Computed values

hexagonal Li2O2 (No. 194) by DFT-HSE06 => calculated band gap 4.44 eV [experiment: optical gap 3.0 eV (powder, 295 K, UV/Vis diffuse reflectance)]
Na4SnGe2S6 (C2) by DFT-HSE06 => calculated band gap 2.72 eV [experiment: Na4SnGe2S6 (monoclinic): band gap 2.06 eV]
Ag2HgGeSe3S (Cm) by DFT-HSE06 => calculated band gap 0.83 eV
monoclinic ZrSnSe4 (No. 10) by rev-vdW-DF2 => calculated band gap 0.00 eV
K2MnS2 (Ibam) by DFT-HSE06 => calculated band gap 3.64 eV
delafossite CuGaO2 by TASK => calculated band gap 1.83 eV [experiment: band gap 2.55 eV (powder, optical absorption)]
monoclinic Ag2Al2TeS3 (No. 5) by DFT-r2SCAN => calculated band gap 2.08 eV
monoclinic CoZr2Se4 (No. 12) by DFT-r2SCAN => calculated band gap 0.00 eV
monoclinic Ga2S5 (No. 15) by HSE06+D3 => calculated band gap 2.55 eV
monoclinic Ca3Mo2O7 (No. 9) by r²SCAN+U+rVV10 => calculated band gap 1.46 eV
cubic Ti3AlC4 (No. 221) by DFT-r2SCAN => calculated band gap 0.00 eV
hexagonal ScSb (No. 194) by r²SCAN+rVV10 => calculated band gap 0.00 eV
LiBO2 (I-42d) by r²SCANh => calculated band gap 9.06 eV [experiment: LiBO2 (P21/c): optical gap 7.56 eV (vacuum-UV transmission cutoff)]
monoclinic RbSm(CO3)2 (No. 15) by DD-RSH-CAM (remark: 4f levels left out) => calculated band gap 8.99 eV
monoclinic Hg5Se (No. 12) by r²SCAN+rVV10 => calculated band gap 0.00 eV
BaCu4S4 (I4/m) by DFT-HSE06 => calculated band gap 0.00 eV
Ba2GdNbO6 (I4/m) by DFT-r2SCAN => calculated band gap 3.41 eV
tetragonal Fe5Ga2Si (No. 123) by DFT-r2SCAN => calculated band gap 0.00 eV
barytocalcite BaCa(CO3)2 by DFT-HSE06 => calculated band gap 6.72 eV
NaSn2As2 (R-3m) by r²SCAN+rVV10 => calculated band gap 0.00 eV [experiment: band gap 0 eV (metallic, no gap)]
cubic Sc4C3 (No. 220) by DFT-HSE06 => calculated band gap 0.97 eV
ScHf4N4 (I4/m) by DFT-r2SCAN => calculated band gap 0.00 eV
Y3Rh4Hg (R-3m) by DFT-r2SCAN => calculated band gap 0.00 eV
rhombohedral CaHfO3 (No. 161) by DFT-HSE06 => calculated band gap 6.40 eV